First-principles data

ordered Hf0.5Zr0.5O2 [No. 115] (at p = 3 GPa) was studied in B3LYP, where its calculated minimum direct band gap equals 6.385 eV. In experiments on MgZnO2 (alloy, P63mc), the band gap is 4.5 eV (film). MgZnO2 [P3m1] (+0.5% biaxial strain in the (0001) plane) was studied in optB88-vdW, where its calculated E_gap equals 1.89 eV. Sr3ZrTi2O9 [Cmmm] (-1.5% biaxial strain in the (001) plane) was studied in rigid-ion Morse (force field), where its volume equals 12.6 Å3/atom. Within r2SCAN, skutterudite CoAs3 [No. 204] (applied [001]–[110] shear of +3%) is found to have a strain energy per atom of 4.299 meV atom⁻¹ and a σ_shear of 2.663 GPa. W2PtAl5 [No. 123] was studied in revPBE, where its density of states within about 0.2 eV of the Fermi energy equals 0.532 states/eV per atom. VAsCl [No. 156] ((0001) biaxial strain, ε = +1%) was studied in PBE+D3(BJ), where its a-axis lattice constant equals 3.213 Å, its lattice parameter c equals 17.70 Å, its volumetric mass density equals 5.079 g/cm³, its average nearest-neighbour interatomic distance equals 2.426 Å, its shortest V nearest-neighbour distance equals 2.390 Å and its d_max from V to its first coordination shell equals 2.508 Å. Experiment gives Ga0.75Al0.25As (alloy, F-43m) a band gap of 1.81 eV (film, 300 K, direct, reflectivity). Ga3AlAs4 [P3m1] (-0.75% uniaxial strain along [0001]) was studied in GW (G0W0 from PBE), where its calculated E_gap equals 1.33 eV. CdBe4SSe4 [No. 44] was studied in PBEsol, where its bulk modulus B equals 75 GPa. Ba2ZrTiO6 [No. 123] (at p = 10 GPa) was studied in PBE, where its volumetric strain equals -5.577 %. BeZnS2 [No. 156] was studied in GW (G0W0 from PBE), where its calculated minimum direct band gap equals 4.609 eV. MnCl2 [No. 166] (at the lattice parameters of NiCl2) was studied in rev-vdW-DF2, where its net magnetization equals 1.67 μB per atom. Within LDA, CdIn2HfO4 [No. 164] (remark: doubtful: it includes the strain energy of another functional's geometry) is found to have a formation energy of -1.83 eV per atom. Hf3SnO8 [No. 25] was studied in PBEsol, where its formation energy equals -3.14 eV per atom. Within PET-OMAD-S (machine-learned potential), a sheet of ZrSeTe is found to have a lowest q = 0 optical phonon frequency ν_opt (minus sign if imaginary) of 77.24 1/cm. Hf5CO4 [No. 166] was studied in MACE-MPA-0 (machine-learned potential), where its formation energy equals -2.18 eV per atom. TiAlC2 [No. 123] was studied in PBEsol, where its bulk modulus B equals 225 GPa. ordered Ga0.375Al0.625N [No. 8] ((001) biaxial strain, ε = -1%) was studied in MS2, where its calculated minimum direct band gap equals 3.578 eV. Within r2SCAN+D3(BJ), W2TiMoSe8 [No. 25] (at p = 1 GPa) is found to have a volume of 20.4 Å3/atom. SrAl4 [No. 139] was studied in PET-MAD-S 1.6 (machine-learned potential) (remark: without LO-TO splitting), where its highest Γ-point phonon frequency equals 356 1/cm. Within optB88-vdW, CsCl-type ZrZn is found to have a density of states within about 0.2 eV of the Fermi energy of 0.330 states/eV per atom, an avg. Fermi velocity v_F of 3.176 10⁵ m/s, a Voigt–Reuss–Hill shear modulus of 39.04 GPa, an E_VRH of 104.4 GPa, a single-crystal elastic constant C11 of 131.9 GPa and a single-crystal elastic constant C12 of 93.73 GPa. Within PBE, ZrSi2 [No. 63] is found to have a density of states within about 0.2 eV of the Fermi energy of 0.239 states/eV per atom, an intraband plasma frequency ω_p (isotropic average) of 3.593 eV and a ρ_0λ averaged over transport directions of 24.41 10⁻¹⁶ Ω m². Within LDA, GeSi2O6 [No. 21] (-1.5% uniaxial strain parallel to [001]) is found to have an a-axis lattice constant of 5.139 Å, a b-axis lattice constant of 9.055 Å, a lattice parameter c of 5.562 Å, a volumetric mass density of 2.885 g/cm³, an average nearest-neighbour interatomic distance of 1.620 Å and a shortest O nearest-neighbour distance of 1.605 Å. CuHgCl4 [P-4m2] was studied in PBE+D3(BJ) (remark: doubtful), where its a-axis lattice constant equals 4.057 Å and its lattice parameter c equals 9.297 Å. Hf2CoNiSi2 [No. 160] (uniaxial strain ∥ [0001]: +1%, transverse dimensions constant) was studied in PBEsol, where its average nearest-neighbour interatomic distance equals 2.483 Å, its shortest Ni nearest-neighbour distance equals 2.488 Å and its d_max from Ni to its first coordination shell equals 2.512 Å.